DFT results

PET-OMAD-S (machine-learned potential) gives GeSi2O6 (space group C2) (biaxially strained by +1.6% in the (100) plane) a cell volume per atom of 13.4 Å³/atom. PBE gives Zn2CdO3 (space group Cmc21) (biaxially strained by -1% in the (001) plane) a cell volume per atom of 13.7 Å³/atom. As measured, ZnGeN2 (Pna21) at ambient pressure has a volume of 11.40 Å³/atom (diffraction). PET-OMat-S (machine-learned potential) predicts that ZnGeN2 (space group Ima2) (at 10 gigapascals) has a cell volume per atom of 12.2 Å³/atom. When WO2 (P21/c) is measured, the volume is 11.09 Å³/atom (diffraction). LAK gives rutile WO2 (space group P42/mnm) a cell volume per atom of 11.2 Å³/atom. MACE-MPA-0 (machine-learned potential) predicts that RuNiCu2 (space group Pmm2) has a cell volume per atom of 12.3 Å³/atom. In the lab, CuCl (F-43m) shows a volume of 19.90 Å³/atom (diffraction). PET-OMAD-S+D3(BJ) (machine-learned potential) predicts that zinc-blende CuCl has a cell volume per atom of 17.9 Å³/atom. PET-OMAD-S (machine-learned potential) predicts that AlW2Ti2C3 (space group P3m1) (uniaxial strain ∥ [0001]: +1%) has a cell volume per atom of 11.8 Å³/atom. When PtSe2 (P-3m1) at ambient pressure is measured, the volume is 20.18 Å³/atom (diffraction). PBE+D3(BJ) gives 1T-PtSe2 (space group P-3m1) (at 1 GPa) a cell volume per atom of 19.5 Å³/atom. MACE-MPA-0 (machine-learned potential) gives V4TiSi3 (space group I4/mcm) (biaxially strained by -1.2% in the (001) plane) a cell volume per atom of 13.2 Å³/atom. PBEsol gives Cd5MgSe3Te3 (space group P3m1) (uniaxial strain ∥ [0001]: -0.5%) a cell volume per atom of 30.9 Å³/atom. PET-OMat-S (machine-learned potential) predicts that InGa2Sb3 (space group I-4m2) has a cell volume per atom of 32.1 Å³/atom. LDA predicts that HgPb3O4 (space group P4/mmm) has a cell volume per atom of 16.1 Å³/atom. MACE-MPA-0 (machine-learned potential) predicts that TiCrLiO4 (space group Imma) has a cell volume per atom of 10.7 Å³/atom. RPBE gives NaKI2 (space group R-3m) (biaxially strained by -3% in the (0001) plane) a cell volume per atom of 42.4 Å³/atom. PET-OMAD-S (machine-learned potential) gives Mo2W2ZrHf (space group Imm2) (at 3 gigapascals) a cell volume per atom of 17.6 Å³/atom. PBE predicts that InAlN2 (space group Pna21) has a cell volume per atom of 13.0 Å³/atom.